Simulation summary

We ran r²SCAN+D4 on AuCl [Cmcm, orthorhombic] and found that its ρ is 7.94 g/cm^3 and its formation energy with respect to competing phases is 64 meV atom⁻¹. Measurements on AuCl (I41/amd) find a density of 7.57 g/cm³. When Tc₂MnN₃ [P4/mmm, tetragonal] is calculated with r2SCAN meta-GGA, the net spin moment is 0.0 μB/atom. We ran r²SCAN+rVV10 on Mn₂RbAsS [Cmmm, orthorhombic] and found that its formation energy per atom is -0.9 eV atom⁻¹. We ran r2SCAN meta-GGA on AlSc₃O₃N₂ [P3m1, trigonal] and found that its V/N is 11 A^3/atom. We ran r²SCAN+U on Fe₂Tl₇F₁₁ [Amm2, orthorhombic] and found that its calculated smallest valence-to-conduction band separation at the same k-point is 1.55 eV. When VTiBa₂O₆ [P4/mmm, tetragonal] is calculated with r2SCAN meta-GGA, the net spin moment is 0.1 μB/atom. We ran r2SCAN meta-GGA on CuFeSeS [I-4m2] and found that its maximum on-site magnetic moment is 3.22 μB, its magnetization is 0.00 T and its ferromagnetic stabilization energy relative to the lowest competing magnetic order is -415 meV per magnetic atom. When layered RhLiO₂ is calculated with HSE06 hybrid DFT, the calculated E_g is 3.4 eV. When SrOHF [Cm, monoclinic] is calculated with r²SCAN+rVV10, the ρ is 4.30 g/cm^3 and the cohesive energy per atom is 4.83 eV atom⁻¹. When NbTbO₄ [C2/m, monoclinic] is calculated with r2SCAN meta-GGA, the V/N is 13 A^3/atom. As measured, NbTbO4 (C2/c) has a volume of 12.99 Å³/atom (296 K, diffraction). We ran r2SCAN meta-GGA on CrAlO₄H₂ [P3̄m1, trigonal] and found that its V/N is 8 A^3/atom. We ran DFT (PBE) on LaAu2 [Imma] and found that its modulus of rigidity (G) is 14 GPa and its Young's modulus is 39 GPa. We ran r2SCAN meta-GGA on RuKCsO₄ [P3̄m1, trigonal] and found that its maximum on-site magnetic moment is 0.78 μB, its magnetization is 0.00 T and its ferromagnetic stabilization energy relative to the lowest competing magnetic order is -1 meV per magnetic atom. When half-Heusler ZnLiAs [F4̄3m, cubic] is calculated with HSE06 with spin-orbit coupling, the calculated E_g is 1.5 eV. Measurements on it find a band gap of 1.51 eV. We ran r²SCANh on CaSiAs₂ [I4̄2d, tetragonal] and found that its calculated E_g is 1.7 eV. When TbRbS₂ [R3̄m, rhombohedral] is calculated with r²SCAN+rVV10 (remark: 4f moments left out), the net spin moment is 0.0 μB/atom. When CdLa₂Te₄ [Fd3̄m, cubic] is calculated with r²SCAN+rVV10, the V/N is 39 A^3/atom. When Li3Tc2O8 [R-3m] is calculated with DFT (PBE), the net spin moment is 0.1 μB/atom. We ran r2SCAN meta-GGA on U3O6F [P-1] and found that its maximum on-site magnetic moment is 1.62 μB, its magnetization is 0.47 T and its ferromagnetic stabilization energy relative to the lowest competing magnetic order is 6 meV per magnetic atom. We ran HSE06 hybrid DFT on La2Br2Cl [C2/m] and found that its calculated smallest valence-to-conduction band separation at the same k-point is 0.91 eV. We ran the learned potential PET-OMATPES, at its own relaxed structure and not DFT's on FeAg₂Li₃Cl₈ [C2/m, monoclinic] and found that its volume after relaxation with a machine learning potential is 20.56 A^3/atom, its MLFF-predicted E_form after MLFF relaxation is -1.336 eV atom⁻¹ and its MLIP energy above competing phases (MLIP-relaxed structures) is 46 meV atom⁻¹. We ran r2SCAN meta-GGA on SrP2N4 [Cm] and found that its V/N is 12 A^3/atom. We ran DFT (PBE) on Al₂Pt₇La₃ [R3̄m, rhombohedral] and found that its V/N is 19 A^3/atom. When MnLi₂Ge [Fm3̄m, cubic] is calculated with DFT (PBE), the V/N is 14 A^3/atom. When Co₂MnCrO₈H₂ [P1, triclinic] is calculated with r2SCAN meta-GGA, the calculated smallest valence-to-conduction band separation at the same k-point is 0.50 eV. We ran r2SCAN meta-GGA on Ni3In2Ga [P6/mmm] and found that its formation energy per atom is -0.2 eV atom⁻¹. We ran r²SCAN+U on MoAgF₈ [P31c, trigonal] and found that its net spin moment is 0.0 μB/atom. We ran HSE06 hybrid DFT on CrLaTeO₆ [P3̄1c, trigonal] and found that its calculated E_g is 4.5 eV. We ran r²SCAN+rVV10 on ullmannite-type IrSbS and found that its formation energy per atom is -0.6 eV atom⁻¹. When cubic ZrMgF₆ is calculated with AFQMC on the volume (against r²SCAN), the auxiliary-field quantum Monte Carlo correction to the volume is -0.9 %. When TaTe₂ [R3m, rhombohedral] is calculated with r²SCAN+rVV10, the net spin moment is 0.1 μB/atom. When MgBe5SiC4 [P-42m] is calculated with r2SCAN meta-GGA, the V/N is 8 A^3/atom.